compound, symmetry, system, theory, remark, calculated bandgap [eV], lab value
Sn3GeSi2N8, Pm, -, PBEsol, -, 1.2, -
CdSnO2 (cadmium tin oxide), P4mm, -, HSE06@PBE, -, 1.1, -
ordered Mg0.5Hg0.5Se, Pm, -, HSE06@PBE, -, 1.3, -
ordered Hf0.75Zr0.25O2, P1, "(001) biaxial strain, ε = +0.75%", r2SCAN, -, 4.6, -
cubic strontium zirconium oxide, Pm-3m, pressurized to 7.5 GPa, GW (G0W0 from PBE), -, 5.0, -
Ca2MgH4As2O10, P-1, -, HSE06@PBE, -, 6.0, -
ordered Si0.5Ge0.375Sn0.125, Pm, -, HSEsol, -, 0.2, -
thortveitite-type indium germanate, C2/m, -, HSE06@PBE, -, 3.8, band gap = 4.43 eV
SrHfSe3, P4mm, -, HSE06@PBE, -, 1.2, -
Ti4WC5 (titanium tungsten carbide), R-3m, "(0001) biaxial strain, ε = -0.8%", LAK, -, 0.0, -
YAl2N3 (yttrium aluminum nitride), P-3m1, -, LDA, -, 0.5, -
Pt2AlO4 (platinum aluminum oxide), Fd-3m, at the lattice parameters of Ni2AlO4, HSE06, -, 0.0, -
Al3PAs2, P3m1, -, GW (G0W0 from PBE), -, 2.1, -
Ta2W2CN3, P4/mmm, pressurized to 8 GPa, MS2, -, 0.0, -
W3MoSe7Te, P3m1, -, PBE0@PBE, -, 1.8, -
ordered Hf0.25Zr0.75O2, P-4m2, -, PW91, -, 4.0, -
YSc2In2N5, Cmcm, -, r2SCAN, -, 1.3, -
ordered In0.625Ga0.375S, C2, -, HSE06@PBE, -, 0.8, -
SnPbCd2Zn4Te8, Pm, +1.2% biaxial strain in the (010) plane, HSE06@PBE, -, 1.3, -
LiAlCl2Br2, Cm, -, HSE06, -, 4.5, -
Co-Pt-Pd compound Co7PtPd6, P4/mmm, pressurized to 4 GPa, WC, -, 0.0, -
VCl (vanadium chloride), Fm-3m, -, r2SCAN, not the ground state, 0.0, -
SnGe2O6, C2, -, r2SCAN, -, 3.3, -
NaScSe2O6, Pnma, -, HSE06, -, 5.4, "optical gap = 5.5 eV (298 K, UV-vis diffuse reflectance)"